The (11-20) surface of SnGe4S2Se3 (space group R3m) (3.9 Å film) was studied in DFT-r2SCAN, where its calculated minimum direct band gap equals 1.271 eV. Within DFT-HSE06, PdZnF6(11-20) surface (space group R-3) (film thickness 12.5 Å) is found to have a calculated minimum direct band gap of 2.825 eV. YTaN2O (space group Pmc2_1) was studied in HSEsol, where its calculated minimum direct band gap equals 3.741 eV and its hole effective mass (harmonic mean over directions) equals 0.858 m₀. In experiments on YTaN2O (alloy, Pnma), the band gap is 2.1 eV (diffuse reflectance). Within DFT-HSE06, CdHg2Se2Te (space group Cmc2_1) is found to have a calculated minimum direct band gap of 0.459 eV. Within HISS, PbClBr (space group Pnma) is found to have a calculated minimum direct band gap of 4.895 eV. HfSeTe (space group C2/m) was studied in HSE06+D3(BJ), where its calculated minimum direct band gap equals 0.589 eV. Within HISS, CdZnO2 (space group Pna2_1) is found to have a calculated minimum direct band gap of 2.438 eV. Within DFT-r2SCAN, Li3As(0001) surface (space group P6_3/mmc) (film thickness 15.6 Å) is found to have a calculated minimum direct band gap of 1.816 eV. Within HISS, Cd2HgTe3 (space group Cc) is found to have a calculated minimum direct band gap of 1.273 eV. orthorhombic In2W3O12(100) surface (film thickness 13.5 Å) was studied in HISS, where its calculated minimum direct band gap equals 6.459 eV. Within DFT-HSE06, the (100) surface of Sr2ZnNAs (space group P21/m) (6.5 Å film) is found to have a calculated minimum direct band gap of 0.908 eV. SnZnTe2 (space group P6_3mc) was studied in HSE06+D3(BJ), where its calculated minimum direct band gap equals 0.825 eV. The (110) surface of Mg5ZnO6 (space group P-4m2) (11.9 Å film) was studied in HLE16, where its calculated minimum direct band gap equals 3.966 eV. A sheet of CaCdI4 (space group C2/m) (1 layer) was studied in GW (G0W0 from r2SCAN), where its calculated minimum direct band gap equals 5.162 eV. Within SCAN+rVV10, KAuCdS2(010) surface (space group P2/c) (film thickness 21.4 Å) is found to have a calculated minimum direct band gap of 2.552 eV. Within HSE12s, AsSe2 (space group C2/m) is found to have a calculated minimum direct band gap of 1.644 eV. Within DFT-r2SCAN, Cu2ZnCl4(101) surface (space group I-42m) (film thickness 4.7 Å) is found to have a calculated minimum direct band gap of 2.553 eV. Within HISS, a 2D sheet of Sn2Mo2S5Se3 (space group Cm) (2-layer-thick film) is found to have a calculated minimum direct band gap of 0.845 eV. The (001) surface of SrZnF4 (space group I41/a) (8.7 Å film) was studied in DFT (LDA), where its calculated minimum direct band gap equals 4.765 eV. Within DFT (LDA), GaBiTe2(10-10) surface (space group R-3m) (film thickness 5.1 Å) is found to have a calculated minimum direct band gap of 0.257 eV. Within DFT-HSE06, Pb3S2Se (space group P2_1/m) is found to have a calculated minimum direct band gap of 0.850 eV. Mg2Cd2ZnS5 (space group Imm2) was studied in DFT-r2SCAN, where its calculated minimum direct band gap equals 2.518 eV. AgAt(110) surface (space group F-43m) (film thickness 14.1 Å) was studied in HISS (remark: doubtful: the cells may differ in a second way, such as a distortion that only some of them made, so their differences needn't come from the stated change), where its calculated minimum direct band gap equals 2.053 eV. Within DFT-HSE06, Mg2ZnTe3(010) surface (space group Cc) (film thickness 6.7 Å) is found to have a calculated minimum direct band gap of 2.868 eV. Within DFT-HSE06, AlB2P2As (space group C2) is found to have a calculated minimum direct band gap of 1.333 eV and a hole effective mass (harmonic mean over directions) of 0.275 m₀. KBr2 (space group C2/m) was studied in HSEsol, where its calculated minimum direct band gap equals 3.359 eV. Cd4ZnS3Se2(010) surface (space group Cm) (film thickness 8.2 Å) was studied in HSE03, where its calculated minimum direct band gap equals 2.409 eV. A 2D sheet of CdBr2 (space group R-3m) (1L) was studied in HSE06+D3, where its calculated minimum direct band gap equals 4.546 eV. CuBiS2 (space group R-3m) was studied in HSEsol, where its calculated minimum direct band gap equals 2.308 eV. In the lab, CuBiS2 (Pnma) shows a band gap of 1.65 eV (approximate value). Within sX-LDA, Zr3S2Se4 (space group C2/m) is found to have a calculated minimum direct band gap of 0.890 eV and a hole effective mass (harmonic mean over directions) of 0.497 m₀. Within HSE06+D3(BJ), NbSe2IBr (space group P-1) is found to have a calculated minimum direct band gap of 1.822 eV. Ga5P4As(100) surface (space group I-4m2) (film thickness 5.8 Å) was studied in DFT-r2SCAN, where its calculated minimum direct band gap equals 0.995 eV. Experiment gives GaP0.8As0.2 (alloy, F-43m) a smallest direct gap of 2.44 eV (polycrystal, 1e+17 carriers per cm³, 300 K, electroreflectance).